First-principles data

| Formula | Symmetry | Case | Functional | Remark | Result | measured |
|---|---|---|---|---|---|---|
| KAs4O6I | P6/mmm | +1% biaxial strain in the (0001) plane | PBE | - | unit-cell edge length a 5.420 Å; unit-cell parameter c 9.536 Å; ρ_calc 3.845 g/cm³; nearest-neighbor distance averaged over all atoms 2.121 Å; smallest first-neighbour distance of arsenic 1.850 Å; largest As–ligand distance in the first coordination shell 1.850 Å | unstrained KAs4O6I (P6/mmm): a = 5.27, c = 9.157 Å (diffraction) |
| CuBiNF | P3m1 | - | r2SCAN | - | electron effective mass 0.76 m_e | - |
| monoclinic Li2ZrO3 | C2/c | - | GLLB-SC | - | electron effective mass 0.89 m_e | - |
| Nb | Im-3m | - | PBE | - | bulk modulus 173 GPa | bulk modulus 169 GPa (bcc) |
| RhPtCuAl | F-43m | at 3 GPa | r2SCAN | - | N(E) within ~0.2 eV of EF 0.582 states/eV per atom; avg. Fermi velocity vF 4.544 10⁵ m/s | - |
| HfTlAlBi2 | P-4m2 | - | PBEsol | - | N(E) within ~0.2 eV of EF 0.694 states/eV per atom; C11 54.04 GPa; C12 23.76 GPa; C13 18.30 GPa; C33 59.58 GPa; C44 -4.20 GPa | - |
| MgCoO2 | Pmn21 | +2% biaxial strain in the (010) plane | rigid-ion Morse (force field) | - | E_strained − E_unstrained 3.592 meV atom⁻¹; average in-plane stress (σxx + σyy)/2 (tensile > 0) 2.438 GPa | - |
| Cd3HgZn2S6 | Cm | -1.2% uniaxial strain along [100] | PET-OMat-S (machine-learned potential) | - | average volume per atom 24 A^3/atom | - |
| ordered SnS0.5Se1.5 | P3m1 | - | PBE+D3(BJ) | - | E_form -0.4 eV/atom | - |
| HgZnS2 | P-3m1 | - | PET-OMAD-S+D3(BJ) (machine-learned potential) | - | average volume per atom 21 A^3/atom | - |
| CsSc2P2 | I4/mmm | - | MACE-MPA-0 (machine-learned potential) | doubtful: it relaxed to a cell whose proportions differ from the given one's by over 8% | E_form -0.9 eV/atom | - |
| LaSi6 | Cmcm | - | PET-OMat-S (machine-learned potential) | - | G_Hill 40.58 GPa; Hill-averaged Young's modulus 104.5 GPa; isotropic Poisson ratio (VRH) 0.287; longitudinal acoustic velocity (polycrystalline average) 5.913 km s⁻¹; transverse acoustic velocity vT in polycrystalline form 3.229 km s⁻¹; Debye temperature from elastic wave velocities 403.7 K | - |
| magnesium chromite (MgCr2O4) | I4_1/amd | +3% biaxial strain in the (001) plane | LDA | - | mh* (harmonic average over directions) 2.264 m_e; maximum site-projected spin moment 2.925 μ_B | unstrained MgCr2O4 (I41/amd): ordered moment 1.94 μB (for Cr, neutron diffraction) |
| SrPd | Cmcm | - | PBE | - | average volume per atom 28 A^3/atom | - |
| NaLiS | P63/mmc | - | PBEsol | doubtful | lowest zone-centre optic mode frequency (negative when imaginary) 69.67 1/cm | - |
| CSn9 | I-4 | - | SevenNet-l3i5 (machine-learned potential) | - | lowest zone-centre optic mode frequency (negative when imaginary) 33.91 1/cm | - |